DFT results

[r²SCAN] ordered MgS0.4Se0.6 in #119: calculated smallest direct gap = 3.345 eV
[MACE-MPA-0 (machine-learned potential)] CdSnGe2O7 in C2, +2% uniaxial strain along [100], other dimensions held: energy relative to the unstrained cell = 3.040 meV/atom, uniaxial stress, positive in tension = 3.563 GPa
[HSE06] CdCl2-type cobalt chloride in #166: calculated band gap = 3.96 eV [observed: optical gap = 3.35 eV (single crystal, charge-transfer absorption edge)]
[PBE] Mg3ZnSi2O8 in #166, (0001) in-plane biaxial strain of +1.6% (remark: doubtful): hole mass (harmonic mean over directions) = 1.447 m_e
[r²SCAN] Rb2KInF6 in Fm-3m, +2.4% biaxial strain in the (001) plane: mean electron effective mass = 0.56 electron masses
[r²SCAN] ordered Sn0.5Si0.5O2 in #7, +4.5% biaxial strain in (001), no Poisson relaxation (remark: doubtful): hole mass (harmonic mean over directions) = 5.301 m_e, energy relative to the unstrained cell = 5.668 meV/atom
[PBE] NaCl-type lanthanum arsenide: shear modulus (Hill average) = 42.01 GPa, Young's modulus (Hill average) = 104.1 GPa, elastic constant C11 = 154.3 GPa, elastic constant C12 = 22.64 GPa, elastic constant C44 = 30.85 GPa
[CHGNet 0.3.0 (machine-learned potential)] tetragonal europium titanate: volume = 12.1 Å³ per atom [observed: EuTiO3 (Pm-3m): volume = 11.91 Å³/atom (diffraction)]
[HSE06] ScNbP2Cl2 in #6, in the unit cell of ScNbP2Br2: calculated band gap = 1.37 eV
[non-SCC DFTB (tight binding)] stishovite (silica) in #136, at a pressure of 4 GPa: enthalpy relative to the P41212 structure = 48.72 meV/atom
[PET-MAD-S 1.6 (machine-learned potential)] fluorite-type Al2Cu in #225, (111) in-plane biaxial strain of -0.5%: energy relative to the unstrained cell = 0.582 meV/atom, mean in-plane stress, positive in tension = -1.167 GPa
[GLLB-SC] ordered In0.8Ga0.2P in #44, [001] axis strained uniaxially by +3%: calculated band gap = 1.44 eV [observed: unstrained In0.8Ga0.2P (alloy, F-43m): band gap = 1.54 eV (single crystal, 300 K, direct, absorption)]
[PBEsol] Pt3ZnO6 in #65, [100] axis strained uniaxially by +1.5% (remark: doubtful: the gap is so narrow that the bands may be inverted): hole mass (harmonic mean over directions) = 0.875 m_e
[PET-OMat-S+D3(BJ) (machine-learned potential)] MnSO4 in Cmcm, +1.5% biaxial strain in the (100) plane, other dimensions held: energy relative to the unstrained cell = 2.058 meV/atom, mean in-plane stress, positive in tension = 1.769 GPa
[r2SCAN+D3(BJ)-ATM] Hf3Zr2S3Se7 in #156, (0001) in-plane biaxial strain of +0.75%: calculated smallest direct gap = 1.362 eV
[PBEsol] tetragonal strontium titanate in #140: lattice constant a = 5.496 Å, lattice constant c = 7.816 Å, density = 5.162 g/cm³, mean distance to the nearest neighbour = 2.088 Å, shortest distance from O to its first shell of neighbours = 1.951 Å, longest distance from O to its first shell of neighbours = 1.954 Å [observed: a = 5.507, c = 7.796 Å (50 K); SrTiO3 (perovskite, Pm-3m): density = 5.12 g/cm³ (from unit-cell volume)]
[PBEsol] InGa2N2As in #156: volume = 16.2 Å³ per atom
[PET-MAD-S 1.6 (machine-learned potential)] CuRu2P2I2 in #216: volume = 22.0 Å³ per atom
[PBEsol] In3GaAl2Sb6 in P3m1: formation energy = -0.09 eV per atom
[vdW-DF-C09] Ga4Al2P5Sb in #8, (010) in-plane biaxial strain of -0.8%: mean electron effective mass = 0.20 electron masses
[PW91] germanium phosphide, freestanding sheet, strained +1.2% along both in-plane axes: ionization potential = 5.65 eV
[GLLB-SC] Ge2N2O in #36: hole mass (harmonic mean over directions) = 1.365 m_e
[PBE] LuYO3 in #156: calculated band gap = 4.10 eV
[rigid-ion Morse (force field)] Sn2GeSiO8 in #65, [001] axis strained uniaxially by +2.4%: energy relative to the unstrained cell = 6.036 meV/atom, uniaxial stress, positive in tension = 7.676 GPa
[PBE+D3] Si5C3Ge2 in #160, (0001) in-plane biaxial strain of +1%: density of states within about 0.2 eV of the Fermi level = 0.219 states/eV per atom
[PBE] V2Se5 in #65 (remark: doubtful: it includes the strain energy of another functional's geometry): formation energy = -0.28 eV per atom
[HSE06@PBE] Ca2AsCl in #156, (0001) in-plane biaxial strain of +3%: calculated band gap = 2.49 eV
[PET-OMat-S (machine-learned potential)] PdNi2 in C2/c, +1.6% biaxial strain in the (010) plane: energy relative to the unstrained cell = 6.347 meV/atom, mean in-plane stress, positive in tension = 5.016 GPa
[EAM (force field)] CoNi4Al5 in #123, [100] axis strained uniaxially by -1%: volume = 11.4 Å³ per atom
[GFN1-xTB (tight binding)] Ga5AlAs6 in #156: volume = 23.6 Å³ per atom
[PET-OMat-S (machine-learned potential)] Fe2Pt3Pd3 in #99, -2.25% biaxial strain in (001), no Poisson relaxation: energy relative to the unstrained cell = 15.00 meV/atom, mean in-plane stress, positive in tension = -5.767 GPa
[r²SCAN] ScZnAlO4 in #160, (0001) in-plane biaxial strain of -1.2%: energy relative to the unstrained cell = 3.248 meV/atom, mean in-plane stress, positive in tension = -4.112 GPa